Computed values

Q: What does r2SCAN give for O3-NaRhO2 (R-3m, rhombohedral) ((11-20) in-plane biaxial strain of +3%, no out-of-plane cell relaxation)?
A: The calculated band gap is 1.43 eV.
When unstrained NaRhO2 (R-3m) is measured, the band gap is 1.8 eV (298 K, UV-vis diffuse reflectance).

Q: What does r2SCAN give for Pd2AuAgSn (P3m1, trigonal)?
A: The E_f is -0.20 eV/atom.

Task: estimate the GW (G0W0@PBEsol) result for GaBP2 (R3m, rhombohedral).
Answer: calculated minimum direct band gap 1.960 eV

Q: What does WC give for AlB2N2P (I-4m2, tetragonal) ((001)-plane biaxial strain: +2.4%)?
A: The electron effective mass is 0.35 m_0.